Simulation summary

crystal  symmetry  case  functional  remark  result  experiment
HfZrV10  C2/m, monoclinic  +1.6% biaxial strain in the (001) plane, other dimensions held  TM  -  N(E) within ~0.4 eV of E_F 1.669 states/eV per atom  -
KAlS2  Ama2  -  HSE06  -  volumetric mass density 1.777 g/cm^3; avg. NN distance r_NN 2.481 Å; unit cell dimension a 5.791 Å; b lattice parameter 12.26 Å; c lattice constant 6.857 Å; average bond length from K to its 12 closest atoms 3.735 Å  -
RuO2  P42/mnm  -  PBEsol  -  basal-plane resistivity due to electron-phonon scattering at 300 K 38.58 μΩ·cm; c-axis ρ_e-ph at 300 K 40.39 μΩ·cm; λ_e-ph 0.902; 300 K electron mean free path 4.355 nm  resistivity 35 μΩ cm, resistivity 36 μΩ cm (along c, 295 K, AC four-probe)
Al3NP2  P-4m2, tetragonal  -  PBEsol  -  mean atomic volume 16.4 Å³/atom  -
Mo3Pb  Pm-3n, cubic  -  PET-OMAD-S (machine-learned potential)  -  longitudinal sound speed in the polycrystalline material 5.293 km s⁻¹; transverse sound velocity v_t of the polycrystalline aggregate 2.773 km s⁻¹; Debye temperature from elastic wave velocities 360.6 K  -
ScInSe2  P6_3/mmc, hexagonal  +2% biaxial strain in the (0001) plane  PBEsol  -  lowest zone-centre optic mode frequency (negative when imaginary) 41.36 cm^-1  -
10H-SiC  P3m1  at 12 GPa  PBEsol  -  lowest zone-centre optic mode frequency (negative when imaginary) 90.03 cm^-1; direction-averaged optical dielectric constant 7.073; static refractive index n(0) averaged over directions 2.659; n_e − n_o 0.054  SiC (phase not stated) at ambient pressure: electronic permittivity 6.7 (approximate), size of the birefringence 0.043 (single crystal, at 589 nm); SiC (α, 6H, P63mc) at ambient pressure: refractive index 2.67
MgGa2SiN4  I-42m, tetragonal  -  RPA@r2SCAN  -  formation enthalpy -0.95 eV atom⁻¹  -
Na2MgZrSe4  P2/m, monoclinic  -  HSE06  -  computed smallest valence-to-conduction band gap at the same k-point 1.472 eV  -
Nb2CuSi2  Immm, orthorhombic  -  PBEsol  -  incompressibility 199 GPa  -
In8Bi3P5  I-4m2  -  r2SCAN  -  mean atomic volume 30.1 Å³/atom  -
W2Ru3Al  P4/mmm  on the lattice of Ti2Ru3Al  r2SCAN  -  (ρλ)_c 15.92 10⁻¹⁶ Ω m²  -
In3BP3As  Amm2, orthorhombic  -  PET-MAD-S 1.6 (machine-learned potential)  -  lowest zone-centre optic mode frequency (negative when imaginary) 53.09 cm^-1; Tr(κ_L)/3 at 300 K 11.41 W/m-K; average lattice thermal conductivity of the isotopically pure crystal at 300 K 11.44 W/m-K  -
WCu3  P6_3/mmc, hexagonal  -  vdW-DF3-opt2  -  N(E) within ~0.2 eV of E_F 0.665 states/eV per atom  -
rock-salt gallium telluride  Fm-3m, cubic  -  TM  -  mean atomic volume 24.1 Å³/atom  GaTe (C2/m): volume 29.94 Å³/atom (diffraction)
MgIn2  R32  -  HSE06  doubtful: it includes the strain energy of another functional's geometry  formation enthalpy -0.04 eV atom⁻¹  -
La2Cr2O3Te2  I4/mmm, tetragonal  -  r2SCAN  not the ground state  volumetric mass density 6.404 g/cm^3; avg. NN distance r_NN 2.410 Å; unit cell dimension a 4.170 Å; c lattice constant 20.43 Å; average nearest-neighbor distance at the 4-coordinate Te site 2.919 Å  -
AgHg2BSe4  I-4, tetragonal  +1.6% biaxial strain in the (001) plane  r2SCAN  -  mean atomic volume 24.4 Å³/atom  -
CuAgBi  P6_3mc, hexagonal  -  r2SCAN  -  formation enthalpy 0.24 eV atom⁻¹  -
WTiMo2Te8  Pmm2, orthorhombic  at 2 GPa  rVV10  -  lowest zone-centre optic mode frequency (negative when imaginary) 27.64 cm^-1  -
Ge2SeTe  R3m, rhombohedral  +2% biaxial strain in the (0001) plane  HSE06  -  computed smallest valence-to-conduction band gap at the same k-point 1.399 eV  -
Ti5Ni3  P4/mmm, tetragonal  -  HSE06  -  mean atomic volume 14.2 Å³/atom  -
RbIrSe2  P-3m1, trigonal  -  PBEsol  -  computed band gap 0.92 eV  -
GaAl2As2Sb  Imm2, orthorhombic  -  PET-OMAD-S (machine-learned potential)  -  lowest zone-centre optic mode frequency (negative when imaginary) 69.57 cm^-1; Tr(κ_L)/3 at 300 K 25.73 W/m-K; average lattice thermal conductivity of the isotopically pure crystal at 300 K 26.07 W/m-K  -
B2Al2PAs3  Cm, monoclinic  -  PBEsol  doubtful  direction-averaged optical dielectric constant 10.84; static refractive index n(0) averaged over directions 3.293  -
Ga2AlNP2  P3m1, trigonal  +1% biaxial strain in the (0001) plane  WC  -  computed band gap 0.00 eV  -
Sr2TiNbO6  I4/m, tetragonal  +1% uniaxial strain along [110]  MACE-MPA-0 (machine-learned potential)  -  mean atomic volume 13.0 Å³/atom  -
Y3Co2Zn  P4/mmm  -  PBEsol  without LO-TO splitting  maximum zone-center phonon frequency (no LO-TO splitting) 200 cm^-1  -
CuAl2Se3I  Cm, monoclinic  -  PBEsol  -  CBM effective mass 0.17 mₑ  -
NdSF  Cmme, orthorhombic  -  PBEsol  -  mean atomic volume 17.2 Å³/atom  NdSF (P4/nmm): volume 17.76 Å³/atom (diffraction)
PbZnSe2  Pmn2_1, orthorhombic  -  evGW@r2SCAN  -  computed band gap 1.97 eV  -
cubic Ca2Sn  Fm-3m  -  DD-RSH-CAM  -  computed band gap 1.00 eV  Ca2Sn (Pnma): band gap 0.9 eV (298 K, from conductivity slope or optical absorption edge, not stated which)